Simulation summary

Formula	Symmetry	Method	Average volume per atom [Å3/atom]	experiment
tetragonal lead titanate	P4mm	PBE	14.1	volume = 12.62 Å³/atom (298 K, diffraction)